Within PBE, Si2CO6 in C222 is found to have an average volume per atom of 12 Å³/atom. Within SevenNet-l3i5 (machine-learned potential), MgCdTi2O6 in R3 (-1.2% uniaxial deformation along [1-100]) is found to have an average volume per atom of 11 Å³/atom. Li4ReO4 in I4/m was studied in PBEsol, where its average volume per atom equals 10 Å³/atom. Within PBEsol, TiMo in Cmmm is found to have an average volume per atom of 15 Å³/atom. Within PET-OMat-S (machine-learned potential), CoNiGe4 in R-3m is found to have an average volume per atom of 15 Å³/atom. Within r2SCAN, RbPb2PBr2 in P-6m2 ((0001) plane strained biaxially by -2%) is found to have an average volume per atom of 32 Å³/atom. PtTe2 in P-3m1 was studied in LDA, where its average volume per atom equals 24 Å³/atom. When it is measured, the volume is 24.43 Å³/atom (diffraction). NaBe2Ge2 in P4/nmm was studied in r2SCAN, where its average volume per atom equals 15 Å³/atom. Within CHGNet 0.3.0 (machine-learned potential), CsAgF3 in I4/mcm (+0.8% biaxial strain in the (001) plane) is found to have an average volume per atom of 20 Å³/atom. In experiments on unstrained CsAgF3 (I4/mcm), the volume is 17.94 Å³/atom (diffraction). Within PET-OMAD-S+D3(BJ) (machine-learned potential), lithium bromide in P63/mmc ((10-10) plane strained biaxially by -2%) is found to have an average volume per atom of 18 Å³/atom. Experimentally, unstrained LiBr (Fm-3m) has a volume of 20.81 Å³/atom (diffraction). HfTaMoC3 in P3m1 was studied in r2SCAN, where its average volume per atom equals 11 Å³/atom. Within AM05, Ni4GeSn in P-6m2 (P = 2.5 GPa) is found to have an average volume per atom of 12 Å³/atom. zinc telluride in P6222 was studied in CHGNet 0.3.0+D3(BJ) (machine-learned potential), where its average volume per atom equals 25 Å³/atom. Experiment gives ZnTe (F-43m) a volume of 28.22 Å³/atom (diffraction). Co3Au3Sn2 in Amm2 (-3% uniaxial deformation along [100]) was studied in PBEsol, where its average volume per atom equals 16 Å³/atom. wolframite-type scandium tantalate was studied in PBE, where its average volume per atom equals 12 Å³/atom. ZnGe2HfO5 in P3m1 was studied in rVV10, where its average volume per atom equals 15 Å³/atom.